| crystal | symmetry | system | functional | result | measured |
|---|---|---|---|---|---|
| rutile iridium(IV) oxide | - | -3% isotropic strain within the (001) plane | DFT-PBE | volume per atom 11 A^3/atom | unstrained IrO2 (P42/mnm): volume = 10.68 Å³/atom (diffraction) |
| L10 NiFe | P4/mmm | - | DFT-PBEsol | DOS within ~0.2 eV of EF 0.627 states/eV per atom; average Fermi velocity 4.506 10⁵ m/s; spin polarization near the Fermi level -30.38 %; highest spin moment of any atom 2.522 Bohr magnetons | Fe0.5Ni0.5 (alloy, Fm-3m): ordered moment = 2.54 μB (single crystal, for Fe, 300 K, disordered, neutron scattering) |